First-principles data

Compound, Space group, Case, Functional, Remark, Highest phonon wavenumber at q = 0 (without LO–TO splitting) [cm^-1], expt.
K4Pt2S2TeSe, Cm, -, DFT (PBEsol), without LO-TO splitting, 314, -
AgCo2Si2, "P4/mbm, tetragonal", -, DFT (PBEsol), without LO-TO splitting, 423, -
Bi2Sr3Se6, "R-3m, rhombohedral", -0.5% axial strain in the [1-100] direction, r2SCAN+D3(BJ), without LO-TO splitting, 204, -
Pd3PtSi8, Pm-3m, -, SevenNet-0 (machine-learned potential), without LO-TO splitting, 236, -
CrNb2, "I4/mcm, tetragonal", -, DFT (PBEsol), without LO-TO splitting, 241, -
Co3Fe2Ge, "P-3m1, trigonal", -3% axial strain in the [0001] direction, DFT (PBEsol), without LO-TO splitting, 305, -
ZnBeS2, "P-4m2, tetragonal", -, DFT (PBEsol), without LO-TO splitting, 566, -
AlCu2Ni2, "I4/mmm, tetragonal", +2% (001) biaxial strain, EAM (force field), without LO-TO splitting, 275, -
rocksalt zinc(II) selenide, -, +3% biaxial (001) strain at constant perpendicular cell length, DFT-LDA, without LO-TO splitting, 101, "unstrained ZnSe (zinc blende, F-43m): highest zone-centre phonon = 205 cm⁻¹ (powder, 300 K, Raman scattering)"
Cd5Hg2S6Se, Imm2, -1% uniaxial strain along [100], Stillinger-Weber (force field), without LO-TO splitting, 381, -
GaIn4PAs4, "R3m, rhombohedral", +3% (0001) biaxial strain, PET-OMat-S (machine-learned potential), without LO-TO splitting, 318, -
Ru2Mo3Cr, "R-3m, rhombohedral", -1.2% (11-20) biaxial strain, MACE-MPA-0 (machine-learned potential), without LO-TO splitting, 246, -
dinickel germanide, "P6_3/mmc, hexagonal", +1% biaxial (11-20) strain at constant perpendicular cell length, PET-OMat-S (machine-learned potential), without LO-TO splitting, 284, -
Mo4WTa, "Cmmm, orthorhombic", -1% (010) biaxial strain, PET-OMat-S (machine-learned potential), without LO-TO splitting, 265, -
L1₁-ordered CuPt, -, -, MACE-MPA-0 (machine-learned potential), without LO-TO splitting, 220, -
Ni2SrSb2, "P-3m1, trigonal", -, HSE06 hybrid DFT, without LO-TO splitting, 224, -
InLuY2O, "P4/mmm, tetragonal", P = 15 GPa, DFT (PBEsol), without LO-TO splitting, 527, -
Cu2GaAlO4, P-6m2, -, r2SCAN+D4, without LO-TO splitting, 852, -
ordered Be2Zr0.5Ti0.5, "Immm, orthorhombic", +1% biaxial (001) strain at constant perpendicular cell length, r2SCAN meta-GGA, without LO-TO splitting, 629, -
Al5NbTaTi, "P4/mmm, tetragonal", -, DFT (PBEsol), without LO-TO splitting, 332, -
Hg2Zn3CdS5Se, "Cm, monoclinic", -, r2SCAN meta-GGA, without LO-TO splitting, 319, -
CaAg4Sb2, R-3m, -, HSE06 hybrid DFT, without LO-TO splitting, 168, -
NbWSSe3, P3m1, "+1.6% biaxial strain in the (0001) plane, other dimensions held", r2SCAN+D3(BJ), without LO-TO splitting, 374, -
Hg4SeTe3, P3m1, -, MACE-MPA-0 (machine-learned potential), without LO-TO splitting, 148, -